formula & case & method & calculated minimum direct band gap [eV] & measured \\
\hline
zinc-blende GaAs(110) surface & 6.1 Å film & HSE06@PBE & 1.606 & bulk GaAs (sphalerite, F-43m): band gap = 1.43 eV (at Γ) \\
24H-CdI$_{2}$ & nanosheet, 4 layers & PBE0@PBE & 4.128 & CdI2 (P63mc): smallest direct gap = 3.8 eV (at an unstated temperature, by optical reflectivity, on a single crystal) \\